First-principles data

## tetragonal hafnium zirconate (P-4m2, tetragonal)
HSE06@PBE results
theoretical band gap: 6.29 eV

## trigonal Mo2SSe2Te (P3m1, trigonal)
PBE+D3(BJ) results
remark: without LO-TO splitting
highest phonon wavenumber at q = 0 (without LO–TO splitting): 424 1/cm

## orthorhombic Li2CoVF7 (Imma, orthorhombic)
PBE+U results
a-axis lattice constant: 7.638 Å
lattice parameter b: 10.29 Å
c lattice constant: 6.867 Å

## cubic TaW3 (Pm-3n, cubic), (110) plane strained biaxially by -2%
PET-OMAD-S (machine-learned potential) results
strain energy Es: 17.83 meV per atom
mean in-plane stress σ∥ (positive = tensile): -8.996 GPa

## cubic TiWCo4 (F-43m, cubic)
PBE results
formation energy from the elements: -0.11 eV atom⁻¹

## cubic bismuth monoselenide (Fm-3m, cubic)
PBE results
volume per atom: 29.2 Å3/atom
observed: volume 26.87 Å³/atom (diffraction)

## hexagonal VMoN2 (P-6m2, hexagonal), fixed TiMoN2 cell
PBEsol results
remark: without LO-TO splitting
highest phonon wavenumber at q = 0 (without LO–TO splitting): 576 1/cm

## tetragonal PtPdAu6 (P4/mmm, tetragonal), (001) plane strained biaxially by -2.4%
EAM (force field) results
volume per atom: 16.3 Å3/atom

## SnSb2Te4, two-dimensional (2D) nanosheet, strained +2.4% along both in-plane axes
PBE results
lowest ω_opt(Γ) (< 0 if imaginary): 29.18 1/cm

## GeBi2SeTe3, two-dimensional (2D) nanosheet
SCAN results
directionally averaged hole effective mass (harmonic mean): 0.929 m0

## wurtzite gallium mononitride (P63mc, hexagonal), uniaxially strained by -1% along [0001]
GFN1-xTB (tight binding) results
volume per atom: 12.9 Å3/atom
observed: unstrained GaN (P63mc): volume 11.52 Å³/atom (diffraction)

## monoclinic AlBN2 (Cm, monoclinic), (001) plane strained biaxially by -0.5%
PW91 results
volume per atom: 8.8 Å3/atom

## thallous iodide, two-dimensional (2D) nanosheet, strained +0.5% along both in-plane axes
PBE results
electron effective mass: 0.29 m0

## PdFe3 (Cmmm)
MACE-MPA-0 (machine-learned potential) results
volume per atom: 13.1 Å3/atom
observed: PdFe3 (Pm-3m): volume 13.91 Å³/atom (diffraction)

## trigonal K2PtC2 (P-3m1, trigonal), uniaxially strained by +1% along [11-20]
PBE results
remark: doubtful
directionally averaged hole effective mass (harmonic mean): 0.491 m0

## trigonal PtSiCSn (P3m1, trigonal), pressure: 3 GPa
PBE results
volumetric strain: -2.602 %

## willemite-II trisilicon tetranitride, uniaxially strained by +1.2% along [111]
GFN1-xTB (tight binding) results
remark: doubtful
directionally averaged hole effective mass (harmonic mean): 2.411 m0

## ReO3-type tungstic oxide
PET-OMat-S (machine-learned potential) results
lowest ω_opt(Γ) (< 0 if imaginary): 86.79 1/cm

## Ag3Cu4Al3 (P3m1)
PET-MAD-S 1.6 (machine-learned potential) results
lowest ω_opt(Γ) (< 0 if imaginary): 33.73 1/cm

## FeCoPdNi (Pmmm)
PBEsol results
distance from Ni to its farthest first-shell neighbor: 2.572 Å

## Na2SnCSbO7 (P21/m)
MACE-MPA-0 (machine-learned potential) results
formation energy from the elements: -1.67 eV atom⁻¹

## hexagonal WMo6C7 (P-6m2, hexagonal), pressure: 6 GPa
PBEsol results
volume per atom: 10.0 Å3/atom

## trigonal Sr2SbCl (P3m1, trigonal)
PBEsol results
density: 3.582 g cm⁻³
average nearest-neighbor distance: 3.029 Å
a-axis lattice constant: 4.803 Å
c lattice constant: 7.715 Å
first-shell ⟨d⟩ at the Sr site: 3.175 Å

## iron thiogallate, two-dimensional (2D) nanosheet, strained +1.5% along both in-plane axes
PBE results
magnetic moment per atom: 0.56 μ_B/atom